compound	symmetry	case	method	computed Eg [eV]	experiment
CrPb	P6_3/mmc	lattice parameters set to CrSb values	LDA	0.00	-
antifluorite dilithium telluride	-	+2.25% [001] uniaxial strain	GW (G0W0 from LDA)	3.67	-
Zr2TiNiSi4	Pm	-2% biaxial strain in the (010) plane	PBE	0.00	-
AlBi3Ga2	I-4m2	-	PW91	0.00	-
NbO6SnSrTi	F-43m	-	r²SCAN+rVV10	0.00	-
C3Ge2Si5	I-4m2	+3% (001) biaxial strain, out-of-plane dimension fixed	PBEsol	0.00	-
ordered Mg0.5Zn0.5Te	P-4m2	-	PBE0	3.16	-
cubic barium dichloride	-	-1.5% [001] uniaxial strain	GW (G0W0 from PBE)	7.63	-
ordered Ta0.5Nb0.5Si0.75Ge0.25	Pm	under biaxial strain of -0.75% in the (001) plane	LDA	0.00	-
Ca2N3V	C2/c	at 4 GPa	B3LYP	3.22	-
ordered Ge0.5Si2.5N4	Pm	under biaxial strain of -0.8% in the (001) plane	PBE	4.02	-
In2N5Sc2Y	R-3m	-	HSE06	2.46	-
CrFeAlSb	P21	+1% uniaxial strain along [001]	PBE	0.00	-
InAl3O6	R3	+3% biaxial strain in the (11-20) plane	HSE06@PBE	5.09	-
F4SnSr	P2_1	-	PBE	3.62	-
Zn3As2 (trizinc diarsenide)	Pn-3m	at 4 GPa	PBE	0.00	Zn3As2 (phase not stated) at ambient pressure: band gap 0.9 eV
anatase TiO2	I41/amd	-	PBE0	4.42	band gap 3.4 eV
NaAs	P212121	at 3 GPa	HSE06@PBE	1.18	-
LiAlPI	P63mc	-2% biaxial strain in the (0001) plane	PBE+D3	0.00	-
ordered PbHf0.5Ti0.5O3	P4/mmm	-	PBE	2.29	-
ordered Mg0.5Zn0.5Al2O4	F-43m	under biaxial strain of +3.6% in the (001) plane	HSE06@PBE	5.82	-
SnPt3SSe7	P3m1	+2.4% biaxial strain in the (0001) plane	r²SCAN+rVV10	0.00	-
AgIrRu2	Pmm2	under biaxial strain of +1% in the (001) plane	PBEsol	0.00	-
ordered Ba0.5Sr0.5PbO3	Cmmm	-	HSE06	0.48	-